Cd$_2$OS [P3m1, trigonal] was studied in GGA-PBEsol, where its a-axis lattice constant equals 3.831 Å, its unit-cell edge length c equals 6.306 Å, its theoretical density equals 5.654 g/cm^3, its mean nearest-neighbour distance equals 2.270 Å, its smallest first-neighbour distance of cadmium equals 2.173 Å and its largest Cd–ligand distance in the first coordination shell equals 2.511 Å.
Within r²SCAN, K2NaAsCl6 [Fm-3m] (under 1 GPa pressure) is found to have an a-axis lattice constant of 10.16 Å, a theoretical density of 2.459 g/cm^3, a mean nearest-neighbour distance of 2.705 Å, a smallest first-neighbour distance of arsenic of 2.462 Å, a largest As–ligand distance in the first coordination shell of 2.462 Å and a relative volume change of -3.704 %.
layered perovskite dipotassium nickel tetrafluoride (under biaxial strain of -1.2% in the (001) plane) was studied in GGA-PBEsol, where its a-axis lattice constant equals 3.957 Å, its unit-cell edge length c equals 13.04 Å, its theoretical density equals 3.463 g/cm^3, its mean nearest-neighbour distance equals 2.170 Å, its smallest first-neighbour distance of fluorine equals 1.978 Å and its largest F–ligand distance in the first coordination shell equals 2.010 Å. Experimentally, unstrained K2NiF4 (K2NiF4 type, I4/mmm) has a = 4.013, c = 13.088 Å.
Within GGA-PBEsol, WMo$_2$Si$_6$ [C222, orthorhombic] (uniaxial [100] strain of +1%) is found to have an a-axis lattice constant of 4.623 Å, a b-axis lattice constant of 7.915 Å, a unit-cell edge length c of 6.559 Å, a theoretical density of 7.532 g/cm^3, a mean nearest-neighbour distance of 2.547 Å and a smallest first-neighbour distance of silicon of 2.536 Å.
Within PBE+D3(BJ), LiVNBr [P-6m2, hexagonal] (at a pressure of 2 GPa) is found to have an a-axis lattice constant of 3.002 Å, a unit-cell edge length c of 12.35 Å, a theoretical density of 5.231 g/cm^3, a mean nearest-neighbour distance of 2.185 Å, a smallest first-neighbour distance of vanadium of 2.094 Å and a largest V–ligand distance in the first coordination shell of 2.512 Å.
Sr$_2$HfFeO$_6$ [Fm-3m, cubic] was studied in r²SCAN (remark: doubtful), where its a-axis lattice constant equals 7.843 Å and its mean nearest-neighbour distance equals 2.075 Å.
paraelectric lithium metaniobate (under biaxial strain of -1% in the (11-20) plane) was studied in GGA-PBE, where its a-axis lattice constant equals 5.191 Å, its unit-cell edge length c equals 13.64 Å, its theoretical density equals 4.590 g/cm^3, its mean nearest-neighbour distance equals 1.974 Å, its smallest first-neighbour distance of lithium equals 1.969 Å and its largest Li–ligand distance in the first coordination shell equals 1.980 Å. In the lab, unstrained LiNbO3 (R-3c) shows a = 5.138, c = 13.499 Å (diffraction). In the lab, unstrained LiNbO3 (R3c) shows a density of 4700 kg/m³ (single crystal, trigonal 3m).
Within GGA-PBE, YScTa$_2$O$_8$ [C2, monoclinic] is found to have an a-axis lattice constant of 6.893 Å, a b-axis lattice constant of 10.89 Å, a unit-cell edge length c of 5.027 Å, a theoretical density of 7.249 g/cm^3, a mean nearest-neighbour distance of 1.967 Å and a lattice angle β of the conventional cell of 130.8 degrees.
Within GGA-PBE, MnP-type nickel monogermanide (at a pressure of 6 GPa) is found to have an a-axis lattice constant of 5.343 Å, a b-axis lattice constant of 3.437 Å, a unit-cell edge length c of 5.744 Å, a theoretical density of 8.269 g/cm^3, a mean nearest-neighbour distance of 2.333 Å and a smallest first-neighbour distance of nickel of 2.333 Å. In the lab, NiGe (Pnma) shows a = 5.381, b = 3.428, c = 5.811 Å (diffraction, on the paper's own axes).
Within GGA-PBEsol, Pb$_3$Si$_4$C$_5$Ge$_2$ [Cm, monoclinic] (remark: doubtful) is found to have an a-axis lattice constant of 14.59 Å.
Within GGA-PBE, rock salt erbium monosulfide (remark: not the ground state) is found to have an a-axis lattice constant of 5.570 Å, a theoretical density of 7.662 g/cm^3, a mean nearest-neighbour distance of 2.785 Å and a shortest interatomic distance involving Er of 2.785 Å. Measurements on it find a = 5.424 Å (NaCl type) and a density of 8.38 g/cm³.
MgFeO$_2$ [R-3m, rhombohedral] (under biaxial strain of -0.8% in the (0001) plane) was studied in GGA-PBEsol, where its a-axis lattice constant equals 2.931 Å, its unit-cell edge length c equals 15.11 Å, its theoretical density equals 4.968 g/cm^3, its mean nearest-neighbour distance equals 2.090 Å, its smallest first-neighbour distance of magnesium equals 2.070 Å and its largest Mg–ligand distance in the first coordination shell equals 2.070 Å.
Within PBE+D3(BJ), Sn2S2SeTe [P3m1] (+1% biaxial strain in the (0001) plane) is found to have an a-axis lattice constant of 3.837 Å, a unit-cell edge length c of 11.92 Å, a theoretical density of 5.551 g/cm^3, a mean nearest-neighbour distance of 2.701 Å, a smallest first-neighbour distance of sulfur of 2.634 Å and a largest S–ligand distance in the first coordination shell of 2.636 Å.
YScPb [I4/mmm, tetragonal] was studied in GGA-PBE, where its a-axis lattice constant equals 4.494 Å, its unit-cell edge length c equals 16.35 Å, its theoretical density equals 6.860 g/cm^3, its mean nearest-neighbour distance equals 3.145 Å, its smallest first-neighbour distance of yttrium equals 3.196 Å and its largest Y–ligand distance in the first coordination shell equals 3.602 Å.
Within r²SCAN, ordered Sn$_{0.25}$Ge$_{0.375}$Si$_{0.375}$ [Cm, monoclinic] (uniaxial [001] strain of +0.8%) is found to have an a-axis lattice constant of 13.65 Å, a b-axis lattice constant of 4.068 Å, a unit-cell edge length c of 7.192 Å, a theoretical density of 4.554 g/cm^3, a mean nearest-neighbour distance of 2.476 Å and a smallest first-neighbour distance of tin of 2.571 Å.
V$_2$MnCo [P4/mmm, tetragonal] was studied in GGA-PBEsol, where its a-axis lattice constant equals 2.853 Å, its unit-cell edge length c equals 5.646 Å, its theoretical density equals 7.795 g/cm^3 and its mean nearest-neighbour distance equals 2.453 Å.